Simulation summary

SnSi11 in #5 by GFN1-xTB (tight binding) => softest optical mode frequency at q = 0 (negative if unstable) 78.38 cm-1
Y2ScAlN4 in #166, +0.5% isotropic strain within the (10-10) plane by DFT (r2SCAN) => volume 12.3 A^3/atom
TiCu3O4 in #10 by hybrid DFT (HSE06) => magnetization M 0.12 Bohr magnetons per atom
cubic PbTiO3 in #221 by DFT (r2SCAN) => c44 109.4 GPa, Poisson's ratio (Hill) 0.270, longitudinal sound velocity v_l (polycrystalline) 6.392 km/s, v_t (polycrystal) 3.587 km/s, elastic-constant Debye temperature T_D 517.3 K; vs measured: C44 = 62 GPa (cubic paraelectric, 783 K); PbTiO3 (tetragonal perovskite, P4mm): Poisson's ratio = 0.2; PbTiO3 (P4mm): Debye temperature = 337 K (polycrystal, calorimetric, specific heat)
ZrRuSi in P-62m by DFT (PBE) => lattice parameter a 6.702 Å, cell length c 3.709 Å, ρ 7.609 g/cm^3, mean NN distance 2.587 Å, shortest bond length from Ru to its first coordination sphere 2.473 Å, largest Ru–ligand distance in the first coordination shell 3.049 Å; vs measured: a = 6.684, c = 3.672 Å (Fe2P type, 298 K)
RbKAl2H8 in #65 by DFT (PBEsol) => effective mass of electrons 0.39 m0
Mn3AlC in #221, spin polarisation off by DFT (PBE) => lattice parameter a 3.783 Å, ρ 6.249 g/cm^3, mean NN distance 2.048 Å; vs measured: Mn3AlC (Pm-3m): a = 3.869 Å (powder, X-ray diffraction)
PbSnSSe in Pmm2, -2.25% biaxial strain in the (001) plane, other dimensions held by DFT (PBE) (remark: without LO-TO splitting) => highest optical phonon frequency at Γ 157 cm-1